According to r²SCAN, LaZr3Si4 in Pm, #6 has a shortest distance from Si to its first shell of neighbours of 2.457 Å and a longest distance from Si to its first shell of neighbours of 3.183 Å.
At the WC level, Au7Cu3 in C2, #5 (+1.5% biaxial strain in the (100) plane) (remark: doubtful: the k-mesh, or the interpolation on it, may be too coarse) shows a density of states within about 0.2 eV of the Fermi level of 0.343 states/eV per atom.
According to r²SCAN, InVSe4 in P21/c, #14 (no spin) (remark: doubtful: it includes the strain energy of another functional's geometry) has an energy relative to the ferromagnetic start of 563.3 meV per V atom.
According to DFT-LDA, Mn3FeSi4 in R3, #146 has a magnetic moment of 0.17 μB per atom.
At the DFT-LDA level, Mn3Co3GaGe in P4mm shows a magnetic moment of 1.27 μB per atom.
According to GGA-PBE, Zn2GaAl3O8 in Cm, #8 (-1% uniaxial strain along [001]) has a volume of 10.4 Å³ per atom.
At the PBE+D3(BJ) level, Ga8Se7S in Cm, #8 shows a volume of 24.1 Å³ per atom.
At the r²SCAN level, Nb shows a bulk modulus of 179 GPa. In experiments on it, the bulk modulus is 169 GPa (298 K, isothermal, ultrasonic).
At the SevenNet-0 (machine-learned potential) level, FePtPdNi in Pmmm, #47 (-2.4% biaxial strain in the (010) plane) shows an energy relative to the unstrained cell of 6.729 meV/atom and a mean in-plane stress, positive in tension of -3.474 GPa.
At the DFT-LDA level, InBAsSb in R3m (remark: doubtful: the gap is so narrow that the bands may be inverted) shows an electron effective mass of 0.31 electron masses.
At the GGA-PBE level, PbHg4S5 in Imm2, #44 (+2% biaxial strain in the (100) plane) shows a lattice constant a of 4.208 Å, a lattice constant b of 22.48 Å, a lattice constant c of 6.174 Å, a density of 6.651 g/cm³, a mean distance to the nearest neighbour of 2.632 Å and a shortest distance from S to its first shell of neighbours of 2.593 Å.
According to SevenNet-0 (machine-learned potential), Ba2NbSnO6 in P4/mmm has a lowest optical phonon at the zone centre (negative if imaginary) of 76.71 cm⁻¹.
At the WC level, a two-dimensional (2D) nanosheet of InGaSe2 (+4.8% biaxial strain in its plane) shows a lowest optical phonon at the zone centre (negative if imaginary) of 42.79 cm⁻¹.
At the GGA-PBEsol level, Co2PF in R-3m, #166 (at 2 GPa) shows a density of states within about 0.2 eV of the Fermi level of 0.675 states/eV per atom and a mean Fermi velocity of 2.769 10⁵ m/s.
According to PET-OMat-S (machine-learned potential), B1 PbS has a volume of 27.0 Å³ per atom. When it is measured, the volume is 25.86 Å³/atom (120 K, diffraction).
At the PET-MAD-S 1.6 (machine-learned potential) level, CoNiAs2 in P-3m1 (-2.4% uniaxial strain along [11-20]) (remark: without LO-TO splitting) shows a highest zone-center phonon of 305 cm⁻¹.
According to DFT-LDA, rhombohedral GeTe (-2.4% biaxial strain in the (0001) plane) has a volume of 25.4 Å³ per atom. Experimentally, unstrained GeTe (Fm-3m) has a volume of 26.81 Å³/atom (diffraction).
At the GGA-PBE level, Rb2O in R-3m, #166 shows a density of 2.992 g/cm³, a mean distance to the nearest neighbour of 2.793 Å, a lattice constant a of 4.281 Å, a lattice constant c of 19.62 Å and a mean distance from the Rb site to its 3 nearest neighbours of 2.793 Å. Experiment gives Rb2O (Fm-3m) a density of 4 g/cm³.
At the SevenNet-0 (machine-learned potential) level, WMo2CrN4 in P-3m1, #164 shows an elastic constant C44 of 56.98 GPa, a Poisson's ratio (Hill average) of 0.377, a longitudinal speed of sound in a polycrystal of 6.468 km/s, a transverse speed of sound in a polycrystal of 2.876 km/s and an elastic Debye temperature of 450.2 K.
According to HSE06@PBE, Zn4TeSe3 in P-43m (at 8 GPa) has a calculated smallest direct gap of 2.211 eV.
According to GGA-PBEsol, Co2AgCu3 in Pm, #6 has a magnetic moment of 0.51 μB per atom.
At the GGA-PBEsol level, Cs2NaBiF6 in Fm-3m, #225 (on the lattice of Cs2CuBiF6) shows a lowest optical phonon at the zone centre (negative if imaginary) of 49.95 cm⁻¹.
According to GGA-PBEsol, Ca2CuFeO4 in P4/mmm, #123 (+1.2% biaxial strain in the (001) plane) has a volume of 11.8 Å³ per atom.
According to AM05, wurtzite BeSe in P63mc has a volume of 17.0 Å³ per atom.